Relaxed structures from a DFT study of interstitial Cl in BP (F-43m)

They can include metastable forms, forms that only their symmetry keeps from distorting, and reference structures, such as a clean host or a free molecule. Many lattices were held, and may come from another functional.

A supercell with the defect (32 B, 1 Cl and 32 P atoms, charge +1), relaxed in r2SCAN:
65
Lattice="0 9.0641 0 -9.0641 0 0 0 0 9.0641" pbc="T T T"
B -2.222 2.271 0.018
B -9.051 4.523 0
B -4.513 4.568 0.027
B -2.263 6.795 0
B -4.377 0.036 0.091
B -6.722 2.462 0.184
P -1.109 3.406 1.146
P -7.924 5.666 1.132
P -3.389 5.69 1.146
P -1.138 7.923 1.142
P -5.666 7.968 1.099
P -7.921 1.153 1.165
P -3.306 1.153 1.219
P -5.62 3.521 1.266
B -6.792 0.006 2.263
B -9.062 2.264 2.281
B -4.499 2.286 2.313
B -2.261 4.534 2.27
B -6.801 4.584 2.322
B -4.55 6.819 2.253
B -0.002 6.784 2.253
B -2.244 9.055 2.298
P -5.654 1.132 3.399
P -1.15 1.126 3.385
P -7.925 3.395 3.406
P -3.378 3.41 3.432
P -5.67 5.682 3.407
P -1.132 5.655 3.398
P -7.937 7.915 3.367
P -3.413 7.933 3.396
B -0.073 9.023 4.446
B -4.542 0.002 4.538
B -6.796 2.237 4.528
B -2.252 2.255 4.543
B -4.541 4.535 4.541
B -0.005 4.502 4.525
B -6.816 6.765 4.502
B -2.297 6.778 4.514
P -8.033 1.074 5.517
P -7.947 5.622 5.644
P -5.658 7.854 5.605
P -1.175 7.899 5.63
P -3.385 1.124 5.667
P -5.674 3.393 5.672
P -1.116 3.376 5.68
P -3.406 5.656 5.676
B -7.129 8.696 6.432
B -0.131 6.659 6.734
B -9.03 2.223 6.798
B -4.432 2.351 6.763
B -6.792 4.53 6.798
B -2.258 4.52 6.795
B -4.535 6.8 6.815
B -2.256 9.055 6.79
Cl -6.785 0.574 7.852
P -1.122 1.118 7.929
P -7.889 3.401 7.947
P -1.175 5.61 7.937
P -5.659 5.661 7.932
P -8.126 7.704 7.855
P -3.379 7.944 7.932
P -3.339 3.449 7.958
P -5.175 1.552 8.277
B -6.813 6.791 9.023
B -0.021 9.032 9.055

A supercell with the defect (108 B, 1 Cl and 108 P atoms, charge +1), relaxed in r2SCAN:
217
Lattice="0 13.5962 0 -13.5962 0 0 0 0 13.5962" pbc="T T T"
B -4.524 0.001 0.003
B -6.749 2.292 0.026
B -13.582 4.531 0.007
B -4.512 4.543 0.004
B -9.034 4.586 0.033
B -11.327 6.806 0.005
B -6.783 6.818 0.005
B -2.262 6.794 -0.001
B -6.794 11.336 0.001
B -8.902 0.043 0.107
B -11.252 2.471 0.191
P -3.391 1.135 1.135
P -1.125 3.399 1.134
P -12.455 5.678 1.147
P -3.388 5.67 1.139
P -10.194 7.94 1.136
P -5.66 7.944 1.139
P -1.135 7.927 1.134
P -12.47 10.198 1.122
P -7.934 10.207 1.128
P -3.405 10.193 1.134
P -10.199 12.505 1.104
P -5.655 12.467 1.14
P -1.145 12.452 1.133
P -12.451 1.158 1.163
P -7.822 1.167 1.238
P -5.632 3.421 1.153
P -7.905 5.702 1.155
P -10.147 3.54 1.278
B -9.07 11.35 2.246
B -11.32 0.017 2.271
B -6.739 0.003 2.323
B -2.266 0 2.266
B -13.593 2.279 2.28
B -9.027 2.301 2.322
B -4.512 2.272 2.277
B -6.781 4.548 2.281
B -2.257 4.535 2.267
B -11.325 4.611 2.346
B -9.057 6.822 2.281
B -4.526 6.805 2.268
B 0 6.803 2.268
B -11.331 9.072 2.259
B -6.798 9.077 2.266
B -2.266 9.063 2.262
B -4.53 11.329 2.267
B 0 11.331 2.259
P -10.185 1.146 3.411
P -5.633 1.142 3.43
P -1.132 1.134 3.401
P -12.457 3.415 3.417
P -7.902 3.424 3.439
P -3.387 3.405 3.405
P -10.187 5.713 3.447
P -5.654 5.677 3.41
P -1.129 5.666 3.401
P -12.463 7.936 3.397
P -7.926 7.948 3.407
P -3.397 7.933 3.4
P -10.199 10.209 3.388
P -5.667 10.202 3.4
P -1.134 10.194 3.392
P -12.461 12.466 3.392
P -7.929 12.471 3.401
P -3.4 12.463 3.398
B -9.059 0.005 4.536
B -4.525 0 4.54
B -11.326 2.273 4.539
B -2.263 2.266 4.534
B -4.525 4.536 4.538
B -0.001 4.536 4.539
B -6.795 6.807 4.537
B -2.266 6.796 4.53
B -9.066 9.076 4.53
B -4.535 9.065 4.529
B -0.005 9.059 4.522
B -11.332 11.331 4.523
B -6.803 11.331 4.53
B -2.271 11.325 4.521
B 0 13.595 4.525
B -6.778 2.274 4.554
B -9.055 4.551 4.555
B -11.33 6.821 4.552
P -12.468 10.186 5.647
P -1.143 12.456 5.647
P -12.465 1.132 5.66
P -7.926 1.136 5.67
P -3.407 1.132 5.657
P -10.192 3.403 5.672
P -5.654 3.406 5.68
P -1.133 3.4 5.666
P -12.463 5.665 5.668
P -7.924 5.676 5.68
P -3.396 5.665 5.668
P -10.198 7.938 5.667
P -5.665 7.934 5.668
P -1.135 7.924 5.66
P -7.934 10.201 5.665
P -3.405 10.193 5.658
P -10.199 12.461 5.659
P -5.672 12.463 5.661
B -6.799 0.001 6.799
B -9.061 2.266 6.8
B -4.527 2.266 6.802
B -0.006 2.259 6.792
B -11.329 4.53 6.801
B -6.794 4.536 6.807
B -2.265 4.528 6.799
B -9.064 6.804 6.804
B -4.534 6.796 6.797
B -0.005 6.786 6.793
B -11.338 9.049 6.781
B -6.804 9.065 6.797
B -2.276 9.053 6.787
B -9.071 11.329 6.795
B -4.548 11.323 6.786
B -0.017 11.308 6.767
B -11.337 13.588 6.786
B -2.298 13.586 6.763
P -10.199 1.124 7.92
P -5.664 1.133 7.93
P -1.188 1.121 7.875
P -12.464 3.391 7.931
P -7.93 3.398 7.935
P -3.397 3.398 7.934
P -10.197 5.663 7.933
P -5.663 5.666 7.936
P -1.133 5.654 7.931
P -12.469 7.912 7.916
P -7.933 7.934 7.935
P -3.404 7.923 7.928
P -10.208 10.165 7.899
P -5.675 10.194 7.927
P -1.148 10.18 7.913
P -12.488 12.435 7.885
P -7.934 12.463 7.931
P -3.421 12.454 7.91
B -0.02 9.027 9.037
B -11.36 11.266 9
B -2.307 11.304 9.033
B -0.104 13.549 8.951
B -9.078 0.003 9.064
B -11.334 2.233 9.057
B -6.792 2.268 9.063
B -2.267 2.257 9.059
B -13.591 4.523 9.067
B -9.066 4.526 9.068
B -4.528 4.531 9.064
B -11.331 6.793 9.061
B -6.8 6.799 9.064
B -2.272 6.783 9.058
B -9.07 9.065 9.063
B -4.547 9.054 9.056
B -6.803 11.332 9.064
B -4.535 13.593 9.057
P -12.591 1.068 10.029
P -10.203 12.37 10.109
P -7.916 1.132 10.201
P -3.402 1.128 10.191
P -10.203 3.394 10.211
P -5.655 3.402 10.2
P -1.121 3.385 10.2
P -12.46 5.661 10.197
P -7.929 5.669 10.201
P -3.396 5.656 10.199
P -10.199 7.926 10.193
P -5.67 7.926 10.198
P -1.147 7.908 10.19
P -12.495 10.142 10.162
P -7.934 10.201 10.2
P -3.422 10.177 10.188
P -1.193 12.425 10.155
P -5.664 12.462 10.193
B -11.677 13.216 10.939
B -6.782 0.008 11.331
B -13.574 2.224 11.321
B -4.522 2.269 11.331
B -8.941 2.376 11.311
B -11.317 4.542 11.339
B -2.255 4.523 11.332
B -6.75 4.578 11.327
B -9.059 6.804 11.332
B -4.53 6.795 11.329
B 0 6.79 11.328
B -2.312 9.017 11.318
B -11.34 9.052 11.319
B -6.799 9.067 11.331
B -0.146 11.183 11.26
B -9.076 11.336 11.338
B -4.537 11.325 11.325
B -2.277 13.582 11.316
Cl -11.301 0.605 12.334
P -12.662 12.239 12.377
P -5.65 1.141 12.47
P -1.138 1.115 12.452
P -12.423 3.408 12.48
P -3.389 3.398 12.466
P -7.842 3.488 12.491
P -10.186 5.679 12.474
P -5.641 5.686 12.471
P -1.126 5.659 12.466
P -12.467 7.925 12.461
P -7.928 7.937 12.465
P -3.416 7.911 12.463
P -1.209 10.122 12.453
P -10.204 10.188 12.452
P -5.666 10.198 12.463
P -7.913 12.484 12.464
P -3.405 12.456 12.459
P -9.695 1.561 12.828
B -11.35 11.326 13.547
B -2.255 2.263 13.594
B -9.064 9.069 13.593
B -4.532 9.064 13.595
B -0.012 9.054 13.587
B -2.28 11.315 13.588
B -0.024 13.565 13.576

A supercell with the defect (32 B, 1 Cl and 32 P atoms, charge +1), relaxed in HSE06 with r2SCAN's correction to the forces for the k-mesh:
65
Lattice="0 9.0329 0 -9.0329 0 0 0 0 9.0329" pbc="T T T"
B -2.216 2.268 0.011
B -4.497 4.556 0.021
B -4.364 0.039 0.084
B -6.699 2.46 0.178
P -1.108 3.397 1.138
P -7.898 5.65 1.125
P -3.379 5.673 1.139
P -5.65 7.945 1.091
P -1.135 7.9 1.135
P -7.896 1.151 1.156
P -3.298 1.151 1.211
P -5.601 3.514 1.261
B -6.767 0.012 2.25
B -4.535 6.802 2.238
B -0.001 6.766 2.239
B -9.03 2.262 2.266
B -4.483 2.283 2.297
B -2.253 4.525 2.256
B -6.778 4.575 2.31
B -2.236 9.028 2.284
P -5.637 1.131 3.384
P -1.148 1.126 3.37
P -7.899 3.386 3.391
P -3.368 3.402 3.417
P -1.13 5.639 3.383
P -5.652 5.667 3.393
P -7.911 7.892 3.354
P -3.403 7.909 3.381
B -0.072 8.997 4.425
B -4.525 0.008 4.517
B -6.772 2.235 4.507
B -2.243 2.254 4.522
B -4.525 4.526 4.519
B -0.005 4.493 4.504
B -6.792 6.75 4.483
B -2.289 6.76 4.491
P -8.008 1.074 5.496
P -3.375 1.123 5.644
P -5.657 3.385 5.648
P -7.921 5.607 5.621
P -5.637 7.831 5.585
P -1.172 7.876 5.607
P -1.113 3.367 5.658
P -3.395 5.639 5.653
B -7.104 8.672 6.411
B -4.417 2.35 6.732
B -0.132 6.64 6.703
B -8.996 2.222 6.77
B -6.768 4.522 6.769
B -2.25 4.509 6.765
B -4.516 6.781 6.786
B -2.246 9.03 6.76
Cl -6.773 0.586 7.824
P -8.101 7.679 7.825
P -1.12 1.117 7.899
P -7.864 3.393 7.917
P -3.33 3.44 7.927
P -5.641 5.644 7.902
P -1.173 5.593 7.907
P -3.368 7.919 7.902
P -5.162 1.551 8.247
B -9.019 4.513 9.027
B -6.789 6.776 8.985
B -2.254 6.778 9.027
B -0.016 9.007 9.017

A supercell with the defect (32 B, 1 Cl and 32 P atoms, charge +1), relaxed in PBEsol with r2SCAN's correction to the forces for the k-mesh:
65
Lattice="0 9.0421 0 -9.0421 0 0 0 0 9.0421" pbc="T T T"
B -2.218 2.269 0.01
B -4.502 4.559 0.019
B -4.37 0.035 0.081
B -6.709 2.459 0.178
P -1.11 3.401 1.139
P -7.907 5.656 1.125
P -3.384 5.679 1.14
P -1.137 7.907 1.137
P -5.658 7.953 1.089
P -7.907 1.153 1.158
P -3.302 1.153 1.212
P -5.606 3.518 1.264
B -4.541 6.809 2.238
B -0.001 6.773 2.242
B -6.775 0.013 2.251
B -9.041 2.266 2.27
B -4.487 2.286 2.3
B -2.256 4.529 2.257
B -6.787 4.582 2.314
B -2.239 9.037 2.287
P -5.642 1.132 3.386
P -1.15 1.128 3.373
P -7.907 3.39 3.395
P -3.37 3.406 3.421
P -1.131 5.644 3.387
P -5.657 5.676 3.397
P -7.918 7.9 3.357
P -3.408 7.916 3.383
B -0.072 9.005 4.429
B -4.528 0.008 4.52
B -6.778 2.238 4.51
B -2.245 2.257 4.527
B -4.53 4.531 4.522
B -0.005 4.498 4.508
B -6.798 6.76 4.491
B -2.292 6.766 4.495
P -8.014 1.078 5.501
P -3.377 1.123 5.648
P -7.928 5.614 5.627
P -5.637 7.842 5.593
P -1.174 7.884 5.612
P -5.664 3.39 5.651
P -1.112 3.37 5.665
P -3.398 5.644 5.658
B -7.111 8.68 6.416
B -4.421 2.352 6.732
B -0.134 6.646 6.707
B -9.003 2.223 6.777
B -6.775 4.526 6.776
B -2.251 4.514 6.77
B -4.518 6.787 6.794
B -2.248 9.039 6.767
Cl -6.792 0.59 7.843
P -8.111 7.685 7.838
P -1.121 1.117 7.906
P -7.872 3.394 7.925
P -3.334 3.442 7.934
P -5.647 5.649 7.909
P -1.175 5.597 7.918
P -3.371 7.925 7.909
P -5.152 1.562 8.263
B -9.028 4.517 9.035
B -6.796 6.782 8.994
B -2.256 6.784 9.037
B -0.016 9.016 9.028
